Computed values

PBE run on B1 LiCl finished: bulk modulus = 32 GPa; vs expt.: bulk modulus 35.4 GPa (4.2 K)
SCAN, Reuss's bound, as under hydrostatic pressure run on InVO4 (Cmcm) finished: bulk modulus = 82 GPa; vs expt.: bulk modulus 69 GPa (CrVO4-type)
LDA run on CsYZnSe3 (Cmcm) finished: volume = 27.8 Å³/atom; vs expt.: volume 29.82 Å³/atom (153 K, diffraction)
r2SCAN+D3 run on fluorapatite (Ca5(PO4)3F) finished: formation energy = -3.31 eV/atom; vs expt.: formation enthalpy -3287.4 kcal/mol for Ca10F2(PO4)6 (fluorapatite)
r2SCAN0 run on Hg2SO4 (P2/c) finished: formation energy = -1.09 eV/atom; vs expt.: formation enthalpy -740 kJ/mol (298.15 K, CODATA evaluation of measurements)
revTPSS run on GaBr3 (P21/c) (remark: it relaxed far from the starting structure) finished: lattice constant a = 10.064 Å, lattice constant b = 6.897 Å, lattice constant c = 12.991 Å, cell angle β = 109.00 degrees
LDA run on C15 ScAl2 (Fd-3m) finished: volume = 17.2 Å³/atom
rev-vdW-DF2 run on A15 Nb3Sn finished: isotropic shear modulus = 32.9 GPa, isotropic Young's modulus = 92.7 GPa, isotropic Poisson's ratio = 0.410, elastic constant C11 = 228 GPa, elastic constant C12 = 143 GPa, elastic constant C13 = 143 GPa; vs expt.: Young's modulus 130 GPa (A15, polycrystal, 300 K, reacted layer, about 1-2 at.% Cu, slightly Sn-poor, vibrating reed), C11 253.8 GPa (A15, single crystal), C12 112.4 GPa (single crystal, 300 K, 24.5 at.% Sn, ultrasonic)
CAM-B3LYP run on AlN, at the r2SCAN geometry finished: calculated band gap = 8.97 eV; vs expt.: band gap 6.2 eV (2H, 300 K)
LDA run on tetragonal MoSi2 finished: formation energy = -0.59 eV/atom; vs expt.: formation enthalpy -131.9 kJ/mol, or -0.4557 eV/atom (298 K)
LC-ωPBE run on Tl4CdI6 (P4/mnc), r2SCAN+rVV10 optimized structure finished: calculated least direct gap = 6.76 eV; vs expt.: band gap 2.8 eV
PBE run on B2 LuIr (Pm-3m) finished: net magnetic moment = 0.00 μB/atom
HSE06 run on rock-salt CsF (Fm-3m) finished: lattice constant a = 6.066 Å; vs expt.: a = 6.01 Å (rock-salt, 298 K)
rev-vdW-DF2 run on rock-salt RbF (Fm-3m) finished: elastic constant C33 = 63.6 GPa, elastic constant C44 = 10.0 GPa, elastic constant C66 = 10.0 GPa; vs expt.: C44 9.5 GPa (rock-salt)
SCAN run on LaIn3 (Pm-3m) finished: longitudinal speed of sound = 3.57 km/s, transverse speed of sound = 1.98 km/s, Debye temperature = 219 K; vs expt.: Debye temperature 194 K (calorimetric, specific heat at 1.5-4.2 K)
PBE run on B2 ZrRu (Pm-3m) finished: formation energy = -0.65 eV/atom; vs expt.: formation enthalpy -137 kJ/mol (calorimetry)